Computed values

Y3Sc2In3N8 (Cm, no. 8), biaxial ε∥ = +2%, (010) plane by DFT (PBEsol) => average volume per atom 13 Å3/atom
SnSi5C6 (Cm, no. 8), biaxial ε∥ = -2.4%, (001) plane by r2SCAN meta-GGA => unit-cell edge length a 11.48 Å, b 3.074 Å, lattice parameter c 7.607 Å, mass per unit volume 4.250 g/cm^3, mean nearest-neighbour distance 1.880 Å, shortest Sn–neighbor distance in the first coordination shell 2.048 Å
zinc-blende BAs, +1% equibiaxial strain in (001), other strain components zero by HSE06@PBE => calculated band gap 1.7 eV [experiment: unstrained BAs (cubic (zinc blende), F-43m): band gap 1.82 eV (single crystal, 300 K, UV-visible absorption)]
InGa2Al2As5 (I-4m2, no. 119), biaxial ε∥ = +2%, (001) plane by DFT (PBEsol) => perpendicular strain ε⊥ along the (001) normal -2.049 %
ScGaAl2N4 (Cm, no. 8), biaxial ε∥ = +2.4%, (010) plane by MACE-MPA-0 (machine-learned potential) => average volume per atom 12 Å3/atom
VBGe2 (R3m, no. 160) by DFT-LDA => magnetization M 0.7 μB/atom
CrNbS4 (Cmmm, no. 65), spins antiparallel between neighbouring (110) planes by r2SCAN meta-GGA => near-Fermi-level density of states (DOS, window half-width ≈ 0.4 eV) 0.300 states/eV per atom, largest local spin magnetic moment μ_spin 2.613 Bohr magnetons
NbSSe, sheet by DFT (PBEsol) (remark: without LO-TO splitting) => highest phonon wavenumber at q = 0 (without LO–TO splitting) 372 cm-1
Hf4PtCd (C2/m) by r2SCAN meta-GGA => average volume per atom 20 Å3/atom
Hg3S2Te (I4/mmm) by DFT-LDA (remark: without LO-TO splitting) => highest phonon wavenumber at q = 0 (without LO–TO splitting) 242 cm-1
Pd6GeSi2 (P-6, no. 174) by r2SCAN meta-GGA (remark: doubtful: it includes the strain energy of another functional's geometry) => E_form -0.6 eV/atom
BaAlSiH (P3m1, no. 156) by DFT (PBEsol) => wavenumber of the lowest-lying optical phonon at the Brillouin zone centre (negative if imaginary) 145.3 cm-1
4H-ZnS, starting from P63mc structure 1 by DFT (PBEsol) => average volume per atom 19 Å3/atom [experiment: volume 19.81 Å³/atom (4-layer polytype, diffraction)]
Li3AuO (Pm-3m) by PW91 => arithmetic mean of the Voigt and Reuss shear moduli 32.75 GPa, VRH-averaged elastic modulus E 81.33 GPa, second-order elastic constant C11 83.10 GPa, second-order elastic constant C12 37.10 GPa, second-order elastic constant C44 41.51 GPa
Pb2ZrTiO6 (P4mm, no. 99) by DFT (PBEsol) (remark: without LO-TO splitting) => highest phonon wavenumber at q = 0 (without LO–TO splitting) 763 cm-1
wurtzite CdTe by PET-OMAD-S (machine-learned potential) => average volume per atom 34 Å3/atom [experiment: CdTe (F-43m): volume 34.01 Å³/atom (diffraction)]
AlGaN2 (P4/mmm, no. 123), uniaxial [110] strain of +1%, laterally clamped by r2SCAN meta-GGA => E_strain 1.090 meV per atom, uniaxial stress (+ tensile, − compressive) 3.877 GPa
rock-salt TiN (Fm-3m) by DFT (PBE) => average volume per atom 10 Å3/atom [experiment: volume 9.49 Å³/atom (diffraction)]
In2CuSn (P-3m1, no. 164) by SevenNet-0 (machine-learned potential) (remark: doubtful: it relaxed to a cell whose proportions differ from the given one's by over 8%) => E_form 0.1 eV/atom
tetragonal SrC2 (I4/mmm), +1% uniaxial strain along [001] by DFT (PBE) (remark: without LO-TO splitting) => highest phonon wavenumber at q = 0 (without LO–TO splitting) 1853 cm-1 [experiment: unstrained SrC2 (I4/mmm): highest zone-centre phonon 1847 cm⁻¹ (powder, Raman)]
Hf2ZrTiO8 (C222, no. 21), +3.6% equibiaxial strain in (001), other strain components zero by DFT (PBE) (remark: doubtful) => harmonic average of the effective mass of holes over crystal directions 2.330 m_0
Sr2MgWO6 (I4/m), +1% uniaxial strain along [001] by r2SCAN meta-GGA (remark: doubtful) => harmonic average of the effective mass of holes over crystal directions 1.920 m_0
cubic CsHgCl3, uniaxial [110] strain of +0.75% by MACE-MPA-0 (machine-learned potential) => average volume per atom 32 Å3/atom [experiment: unstrained CsHgCl3 (Pm-3m): volume 32.20 Å³/atom (diffraction)]
AlB2-type ZrB2 (P6/mmm, no. 191) by PET-OMAD-S (machine-learned potential) => arithmetic mean of the Voigt and Reuss shear moduli 201.2 GPa, VRH-averaged elastic modulus E 463.1 GPa, second-order elastic constant C11 512.5 GPa, second-order elastic constant C12 48.81 GPa, second-order elastic constant C13 129.3 GPa, second-order elastic constant C33 356.6 GPa [experiment: shear modulus 220 GPa (ceramic), Young's modulus 503 GPa (297 K), C11 568 GPa (hexagonal), C12 56.9 GPa (single crystal, 300 K), C13 121 GPa (hexagonal), C33 436.1 GPa (single crystal, 300 K)]
3C-SiC, biaxial ε∥ = -1%, (001) plane by SCAN => E_strain 3.188 meV per atom, mean in-plane stress (negative in compression) -4.714 GPa
Zr2PbO3 (P-6m2, no. 187), under an applied pressure of 3 GPa by DFT (PBEsol) => near-Fermi-level density of states (DOS, window half-width ≈ 0.2 eV) 0.508 states/eV per atom
Lu5Fe2In4 (Pbam, no. 55) by DFT (PBE) => unit-cell edge length a 7.748 Å, b 17.80 Å, lattice parameter c 3.583 Å
HfSnZr2O6S2 (Fmm2, no. 42) by DFT-LDA => calculated band gap 1.8 eV
rock-salt NiO, biaxial ε∥ = +1.6%, (110) plane by rigid-ion Morse (force field) (remark: not the ground state) => E_strain 5.490 meV per atom, mean in-plane stress (negative in compression) 5.845 GPa
Ti2SiGe (C2/m, no. 12), biaxial ε∥ = -2.4%, (010) plane by DFT (PBEsol) => average volume per atom 15 Å3/atom
B2AlN3 (Imm2) by DFT (PBEsol) => shear sound speed (polycrystalline) 7.913 km/s, θD from the mean sound velocity 1346 K
T1-phase NaNbO3 (Cmcm) by DFT (PBEsol) => distance from Na to its farthest first-shell neighbor 2.918 Å